Calculated properties

| crystal | space group | system | method | remark | result | lab value |
|---|---|---|---|---|---|---|
| CsRbIn2Br4 | C2 | - | MACE-MPA-0 (machine-learned potential) | doubtful: it relaxed to a cell whose proportions differ from the given one's by over 8% | E_f -1.35 eV per atom | - |
| CaSnO3 | P21/c | - | vdW-DF-cx | - | theoretical max. energy gap near EF 2.614 eV; theoretical HOMO-LUMO energy gap ΔEHL 2.614 eV | CaSnO3 (orthorhombic perovskite): band gap = 4.4 eV |
| RbCaCl3 | R3c | (11-20) slab, 15.1 Å film | DFT-PBEsol | - | ionisation energy 7.15 eV | - |
| CaMo2Ge2C | P4/mmm | - | DFT (LDA) | - | near-Fermi-level density of states (DOS, window half-width ≈ 0.4 eV) 0.506 states/eV per atom | - |
| NaFeSe2O8 | C2/m | F_O (site 3 of 3), 1 in 24 | PBEsol+DMFT | - | largest paramagnetic-state d-shell local moment at long times 4.747 μB; maximum short-time (τ = 0) d-shell moment 4.772 μB | - |
| CsKTeSe | P3m1 | - | DFT-r2SCAN | - | bulk modulus K 13 GPa | - |
| Mg2CuInS4 | I-42m | (100) surface, 11.2 Å film | DFT-HSE06 | - | ionisation energy 5.76 eV | - |
| SrRu2GeAs | I4mm | - | DFT (LDA) | - | near-Fermi-level density of states (DOS, window half-width ≈ 0.2 eV) 0.499 states/eV per atom | - |
| ordered CdS0.4Te0.6 | Imm2 | (100) slab, 4.4 Å film | DFT (LDA) | - | ionisation energy 5.84 eV | - |
| PbBiO2F | P21/m | neutral V_O (next to 1 Bi and 3 Pb), 30-atom cell, from the pure elements | SevenNet-l3i5 (machine-learned potential) | - | E_f 3.43 eV | - |
| PdCu8 | I4/mmm | - | optB86b-vdW | - | near-Fermi-level density of states (DOS, window half-width ≈ 0.4 eV) 0.293 states/eV per atom | - |
| AgAlS2 | Pna21 | - | PET-OMat-S (machine-learned potential) | - | V/N 21.7 A^3/atom | AgAlS2 (P3m1): volume = 18.14 Å³/atom (diffraction) |
| Sr4TaSbN2O6 | Amm2 | - | DFT (LDA) | doubtful: it includes the strain energy of another functional's geometry | ΔH_mix relative to Sr2TaNO3 (Cmcm) and Sr2SbNO3 (Cmcm) -28.66 meV per atom | - |
| Rb2NbBr4I2 | I4/mmm | neutral V_Rb, 36-atom cell, from the pure elements | DFT-PBEsol | doubtful: a missing or small moment may come from starting with too little spin, or none | E_f 2.62 eV | - |
| BaPdSn | P213 | (110) surface, 10.0 Å film | MS-PBEl | doubtful: it includes the strain energy of another functional's geometry | surface energy per unit area 0.65 J/m² | - |
| Y2Co2IrRh | C2/m | - | MACE-MPA-0 (machine-learned potential) | not the ground state | bulk modulus K 128 GPa | - |
| ordered Sn0.5Si1.5GeC | Pm | neutral V_Si (site 6 of 6), 32-atom cell | HLE17 | - | near-Fermi-level density of states (DOS, window half-width ≈ 0.4 eV) 0.128 states/eV per atom | - |
| PtAg2Cu3 | R3m | - | PET-OMat-S (machine-learned potential) | without LO-TO splitting | ω_max(Γ) 232 cm-1 | - |
| ordered Y3Sc0.5Al0.5N4 | R-3m | neutral N_i, 48-atom cell, from the pure elements | optB88-vdW | doubtful: it includes the strain energy of another functional's geometry | E_f 1.20 eV | - |
| Ca3NbVO8 | Cm | - | DFT-r2SCAN | doubtful | effective mass of electrons 4.21 mₑ | - |
| Li2BaSrBi2 | P-3m1 | (11-20) surface, 4.9 Å film | DFT-r2SCAN | - | surface energy per unit area 0.55 J/m² | - |
| Zr4AuIn3 | P4/mmm | Na_Zr (next to 8 In and 4 Zr), 1 in 16 | r²SCAN+SOC | - | near-Fermi-level density of states (DOS, window half-width ≈ 0.4 eV) 0.622 states/eV per atom | - |
| RbSc5Te2Se6 | Cm | - | SOGGA | - | mh* (harmonic average over directions) 0.271 mₑ | - |
| ZrNbGa | P4/nmm | (100) slab, 5.7 Å film | DFT-HSE06 | - | theoretical energy band gap 0.00 eV | - |
| Fe4Pt3Ni | P4/mmm | (110) slab, 5.6 Å film | DFT-r2SCAN | - | net spin moment 1.84 μB per atom | - |
| Ti2TaGe | P4/mmm | - | DFT-HSE06 | - | near-Fermi-level density of states (DOS, window half-width ≈ 0.2 eV) 0.531 states/eV per atom; Fermi velocity averaged over the Fermi surface 3.879 10⁵ m/s | - |
| ordered In0.625Ga0.375Se0.625S0.375 | Cm | Cd_In (site 3 of 5), 10% Cd | DFT (LDA) | doubtful | total spin moment ms of the cell 0.000 μB; maximum local spin moment 0.000 μB | - |
| Ba2Nb5O9 | P4/mmm | In_Nb (5-fold site), 1 in 10 | rev-vdW-DF2 | - | near-Fermi-level density of states (DOS, window half-width ≈ 0.4 eV) 0.221 states/eV per atom | - |
| Sc2Pt3CuSi4 | P-4m2 | Co_Pt (12-fold site), 1 in 12 | MACE-MPA-0 (machine-learned potential) | - | substitution energy E_sub 0.90 eV | - |
| MgMn2Cl6 | C2/m | - | r²SCAN+rVV10 | not the ground state | a 15.71 Å; cell length b 3.653 Å; c-axis lattice parameter 7.191 Å; mass density 2.853 g/cm3; mean nearest-neighbour distance 2.515 Å; lattice angle β of the conventional cell 101.9 ° | - |
| Ta2Mo5 | I4/mmm | - | PET-MAD-S 1.6 (machine-learned potential) | - | elastic stiffness constant C44 89.07 GPa; Poisson's ratio (Hill) 0.273; longitudinal sound velocity vl (polycrystalline) 4.998 km s⁻¹; polycrystalline shear wave velocity 2.793 km s⁻¹; Debye temperature derived from elastic moduli 365.0 K | - |
| Y2V2O7 | C2/m | (110) slab, 5.3 Å film | HISS | - | ionisation energy 5.88 eV | - |